DFT results

Ti8N5 (001) surface [P-4m2, no. 115] by r²SCAN => surface energy 1.82 J/m²
Er2Fe3Ga [R-3m, no. 166] by r²SCAN (remark: 4f moments left out) => net moment 0.00 μB per atom
bcc Ta by r²SCAN => shear modulus 66 GPa, Young's modulus 180 GPa [measured: shear modulus = 70 GPa, Young's modulus = 185 GPa (bcc)]
MgAlO(PO4) [P21/c, no. 14] by HSE => computed band gap 7.06 eV
LiVF3 [R3c] by derived from the RPA on the spins' coupling (on r2SCAN+U's orbitals) (remark: too small to rank the orders) => lead of the best antiparallel order over parallel spins by the RPA 0.4 meV per magnetic atom
GdZnIn [P63/mmc, no. 194] by r²SCAN => density 8.15 g/cm³, energy above competing phases 30 meV/atom, cohesive energy 3.16 eV/atom, states at Fermi level 0.43 per eV per atom
Mn5CrO8 [C2/m] by r2SCAN+U => bulk modulus 160 GPa
ZnGaPS [Pmm2, no. 25] by r²SCAN => shear modulus 44 GPa, Young's modulus 112 GPa
CeRh2B2C [I4/mmm, no. 139] by r²SCAN => computed band gap 0.00 eV [measured: band gap = 0 eV (a metal, no gap)]
Hg3In2Te6 [C2] by r²SCAN => volume 35.7 Å³ per atom
Cs2Ba2O3 [P21/c, no. 14] by r2SCAN+rVV10 => bulk modulus 33 GPa
BaSe2O5 [P21/c, no. 14] by diffusion Monte Carlo on cohesion (with LDA's fixed nodes, against r2SCAN) => correction by diffusion Monte Carlo to the cohesive energy -0.12 eV per atom